DFT results

Compound	Symmetry	Case	Functional	Remark	Result	measured
tetragonal Ba3 Mo2 O7	I4/mmm	-3% biaxial strain in the (110) plane	GGA-PBE	-	density of states within about 0.4 eV of the Fermi level 0.345 states/eV per atom	-
cubic Bi2 Mg3	Pn-3m	-	DFT-LDA	-	volume 30.8 Å³ per atom	-
orthorhombic Mn2 Se1 Te1	C222	-	MACE-MPA-0 (machine-learned potential)	doubtful	volume 29.6 Å³ per atom	-
monoclinic Li4 Mg1	C2/m	-1.5% biaxial strain in the (001) plane	LDA (VWN)	-	theoretical band gap 0.00 eV	-
tetragonal K1 O6 Sc1 Ti2	I-42m	-	GGA-PBEsol	-	energy of formation -2.95 eV per atom	-
rhombohedral Hg2 S1 Se1	R-3m	on the lattice of Pb2SSe	GGA-PBE	-	elastic constant C44 -1.81 GPa	-
Hf3 S5 Te1	-	atomically thin sheet	r²SCAN	-	electron affinity 4.93 eV	-
monoclinic Ag5 Cu1 Sn2	Pm	+1% uniaxial strain along [100]	GGA-PBEsol	-	density of states within about 0.2 eV of the Fermi level 0.272 states/eV per atom; energy relative to the unstrained cell 0.466 meV/atom; uniaxial stress, positive in tension 0.822 GPa	-
rhombohedral Pb3 Te4 Zn1	R-3m	at 6 GPa	PBE+D3	-	volume 28.6 Å³ per atom	-
ErS	P63/mmc	-	GGA-PBE	-	density 7.414 g/cm³; mean distance to the nearest neighbour 2.818 Å; lattice constant a 3.900 Å; lattice constant c 6.779 Å; shortest distance from Er to another atom 2.818 Å	ErS (Fm-3m): density 8.38 g/cm³
γ-Si3N4	-	-	GGA-PBEsol	doubtful	hole mass (harmonic mean over directions) 0.781 m_e	-
monoclinic Hf2 O8 Ti1 Zr1	Cm	-	WC	-	theoretical band gap 2.90 eV	-
BaSrHf2Ag4Bi4	R3m	-	GGA-PBEsol	-	energy of formation -0.13 eV per atom	-
rhombohedral Ag1 Cd1 O2	R-3m	-	SevenNet-l3i5 (machine-learned potential)	-	energy of formation -0.44 eV per atom	-
Nb2 S1 Se7 Ta2	-	atomically thin sheet	GGA-PBEsol	doubtful	work function 4.87 eV	-
rhombohedral Co3 Pd1 Si4	R3	at 16 GPa	GGA-PBEsol	-	density of states within about 0.2 eV of the Fermi level 0.398 states/eV per atom	-
SnGeS2	R-3m	on the lattice of SnGeSe2	GGA-PBE	doubtful: the gap is so narrow that the bands may be crossed or inverted	theoretical smallest direct gap 0.073 eV	-
RuPdZn2	Pmm2	+0.5% biaxial strain in the (010) plane	PET-MAD-S 1.6 (machine-learned potential)	-	volume 14.0 Å³ per atom	-
trigonal Co10 Fe3 Pt1	P3m1	-	GGA-PBE	-	net moment 1.67 μB per atom	-
rhombohedral Ge7 Pb3	R3m	-	GGA-PBEsol	-	density 6.705 g/cm³; mean distance to the nearest neighbour 2.568 Å; lattice constant a 4.270 Å; lattice constant c 53.17 Å; mean distance from the Pb site to its 4 nearest neighbours 2.694 Å	-
aphthitalite (K3NaS2O8)	-	+1.2% biaxial strain in the (10-10) plane	GGA-PBEsol	-	volume 14.7 Å³ per atom	unstrained K3NaS2O8 (P-3m1): volume 14.59 Å³/atom (diffraction)
pre-perovskite PbTiO3	I4/m	-0.75% biaxial strain in the (110) plane	GGA-PBE	-	volume 15.1 Å³ per atom	unstrained PbTiO3 (I4/m): volume 14.65 Å³/atom (293 K, diffraction)
orthorhombic Ge1 O4 Rb1 V1	Pna2_1	-	PBE+U	-	net moment 0.29 μB per atom	-
tetragonal Mn1 Ni6 Pt1	P4/mmm	-	PET-OMat-S (machine-learned potential)	-	volume 11.7 Å³ per atom	-
antifluorite Rb2S	Fm-3m	-3% biaxial strain in the (001) plane	MACE-MPA-0 (machine-learned potential)	-	volume 38.3 Å³ per atom	unstrained Rb2S (Fm-3m): volume 37.31 Å³/atom (diffraction)
rock-salt ScN	-	-	HSE	-	theoretical smallest direct gap 2.029 eV	smallest direct gap 2.1 eV (rock-salt)
monoclinic C4 Nb3 Ta1	C2/m	at 1.5 GPa	revTPSS	-	density of states within about 0.2 eV of the Fermi level 0.357 states/eV per atom	-
cubic BaFeO3	Pm-3m	-0.5% biaxial strain in the (001) plane	MACE-MPA-0 (machine-learned potential)	-	volume 13.0 Å³ per atom	unstrained BaFeO3 (R3m): volume 13.08 Å³/atom (293 K, diffraction)
monoclinic Hf1 Pt1 Se4	P2/m	+2% biaxial strain in the (100) plane, other dimensions held	PBE+D3(BJ)	-	energy relative to the unstrained cell 7.170 meV/atom; mean in-plane stress, positive in tension 2.526 GPa	-
rhombohedral Ca1 Fe4 O8 Zn1	R3m	-3% uniaxial strain along [1-100]	SevenNet-0 (machine-learned potential)	-	volume 11.7 Å³ per atom	-
hexagonal Cu1 Mg1 O2	P-6m2	-	r²SCAN	-	volume 10.8 Å³ per atom	-
orthorhombic Ba1 S1 Sn1 Te1	Pmm2	-	GGA-PBE	doubtful: it includes the strain energy of another functional's geometry	energy of formation -0.97 eV per atom	-